First-principles data

| crystal | space group | system | experiment | theory | remark | result |
|---|---|---|---|---|---|---|
| copper scandium oxide (CuScO2) | #187 | at 7.5 GPa | - | GGA-PBEsol | - | a 3.555 Å; cell length c 4.204 Å; density ρ 5.070 g cm⁻³; mean NN distance 2.053 Å; distance from scandium to the closest atom in its first coordination shell 2.053 Å; maximum first-shell bond length around scandium 2.102 Å |
| strontium manganese germanide (Sr2Mn3Ge5) | #72 | - | - | GGA-PBE | - | a 10.32 Å; b-axis lattice constant 12.63 Å; cell length c 6.119 Å |
| TaSiC2 | #156 | - | - | GGA-PBEsol | - | a 3.214 Å; cell length c 16.32 Å; density ρ 7.950 g cm⁻³; mean NN distance 1.959 Å; distance from carbon to the closest atom in its first coordination shell 1.878 Å; maximum first-shell bond length around carbon 2.131 Å |
| AsTaF8 | Cmmm | at 1.5 GPa | - | PBE+D3(BJ) | - | a 5.757 Å; b-axis lattice constant 7.141 Å; cell length c 6.777 Å; density ρ 4.861 g cm⁻³; mean NN distance 1.905 Å |
| SnGeSb4Se8 | Cm | - | - | GGA-PBE | - | a 13.01 Å; b-axis lattice constant 5.784 Å; cell length c 11.84 Å; density ρ 5.313 g cm⁻³; mean NN distance 2.663 Å; conventional unit-cell parameter β 113.2 degrees |
| niobium nitride (NbN) | #186 | - | NbN (hexagonal): density = 8.43 g/cm³ | GGA-PBEsol | - | a 3.155 Å; cell length c 5.968 Å; density ρ 6.901 g cm⁻³; mean NN distance 1.970 Å; shortest interatomic distance involving Nb 1.970 Å |
| Mn-Fe-Co compound Mn2FeCo | #25 | - | - | GGA-PBE | doubtful | a 2.469 Å; b-axis lattice constant 3.924 Å; cell length c 4.302 Å; density ρ 8.951 g cm⁻³; mean NN distance 2.421 Å; distance from manganese to the closest atom in its first coordination shell 2.419 Å |
| Fe4GeSi4 | #11 | - | - | GGA-PBE | - | a 5.797 Å; b-axis lattice constant 3.240 Å; cell length c 12.35 Å; conventional unit-cell parameter β 100.2 degrees |
| ordered NiGe0.5Si0.5 | #31 | +1.5% uniaxial strain along [001] | - | GGA-PBEsol | - | a 3.347 Å; b-axis lattice constant 5.251 Å; cell length c 5.699 Å; density ρ 7.232 g cm⁻³; mean NN distance 2.297 Å; distance from nickel to the closest atom in its first coordination shell 2.258 Å |
| karrooite (MgTi2O5) | #63 | +1.5% biaxial strain in the (001) plane | MgTi2O5 (Cmcm): a = 3.745, b = 9.728, c = 9.99 Å (diffraction, on the paper's own axes); unstrained MgTi2O5 (Cmcm): density = 3.66 g/cm³ | GGA-PBE | - | a 3.811 Å; b-axis lattice constant 9.961 Å; cell length c 10.01 Å; density ρ 3.498 g cm⁻³; mean NN distance 1.916 Å; distance from oxygen to the closest atom in its first coordination shell 1.829 Å |
| Ni-Fe compound NiFe | #8 | - | NiFe (tetrataenite, P4/mmm): density = 8.275 g/cm³ (calculated from cell) | GGA-PBE | - | a 8.058 Å; b-axis lattice constant 3.545 Å; cell length c 7.101 Å; density ρ 8.386 g cm⁻³; mean NN distance 2.491 Å; conventional unit-cell parameter β 116.6 degrees |
| WSTe | #187 | - | - | PBE+D3(BJ) | - | a 3.307 Å; cell length c 12.94 Å; density ρ 9.305 g cm⁻³; mean NN distance 2.569 Å |